First-principles data

Within DFT-PBEsol, ScInBr₆ (space group Fm3̄m) is found to have an enthalpy of formation of -1.23 eV per atom.

Within SG4, A15 Nb₃Ge (space group Pm3̄n) is found to have a volume of 16.6 Å3/atom. In the lab, it shows a volume of 17.25 Å³/atom (diffraction).

Fe₃Co₄Pt₃ (space group P3m1) was studied in DFT (r2SCAN), where its magnetic moment equals 1.68 μ_B/atom.

MnIrCoAl (space group F4̄3m) was studied in DFT (r2SCAN), where its magnetic moment equals 1.04 μ_B/atom.